| Formula | Symmetry | System | Method | Remark | Mean atomic volume [Å^3/atom] | observed |
|---|---|---|---|---|---|---|
| MgZnPbSnS4 | P2/m | - | SevenNet-l3i5 (machine-learned potential) | - | 21 | - |
| RhIn | P63/mmc | - | SCAN+rVV10 | - | 19 | RhIn (Pm-3m): volume = 16.32 Å³/atom (diffraction) |
| LiTaPtZn | F-43m | - | SCAN | - | 14 | - |
| In3BAs3Sb | Pm | - | PBEsol | - | 26 | - |
| CaScCu2Si2 | P-3m1 | - | r2SCAN | - | 18 | - |
| Ti4GaSn | C2/m | - | HSE12s | - | 17 | - |
| ZrTe | I41md | - | r²SCAN+SOC | - | 24 | ZrTe (P-6m2): volume = 23.63 Å³/atom (diffraction) |
| AuCd4 | I4/mmm | - | HISS | doubtful: this method may have relaxed the cell to another structure than the given one | 21 | - |
| ZrAuIn | F-43m | -0.75% (111) biaxial strain | PET-OMat-S (machine-learned potential) | - | 23 | - |
| GaAlNP | P3m1 | 1.5 GPa | HSE06 | - | 15 | - |
| MgZn4SSe4 | I-4m2 | - | r2SCAN | - | 23 | - |
| LaRu2SiAs | I4mm | -1% (001) biaxial strain | PET-MAD-S 1.6 (machine-learned potential) | - | 18 | - |
| Ti4Pt4In2BiSb | I-4 | - | r2SCAN | - | 20 | - |
| CaMgGe | F-43m | - | PET-OMAD-S (machine-learned potential) | - | 25 | - |
| ScAg4Al | F-43m | - | r2SCAN | - | 19 | - |
| CsH2SI | Pmma | - | mBEEF | - | 38 | - |
| gamma-TiAl | P4/mmm | -1% uniaxial strain along [001] | BEEF-vdW | - | 16 | - |
| Pb3MgSe2Te2 | R3m | +1% biaxial strain in the (10-10) plane | SevenNet-0 (machine-learned potential) | - | 30 | - |
| In4AlN2Sb3 | R3m | - | MS0 | - | 25 | - |
| ZnPbF6 | R-3 | - | LDA | - | 13 | volume = 13.86 Å³/atom (diffraction) |
| BaPdZnGa | R3m | - | r2SCAN | - | 25 | - |
| GeTe2 | I-42d | - | PBEsol | - | 32 | - |
| Ga5Al2As4Sb3 | R3m | -0.5% (10-10) biaxial strain | HSE06 | - | 25 | - |
| Sb2S2Se | R-3m | at 2 GPa | r²SCAN+D3(BJ) | - | 24 | - |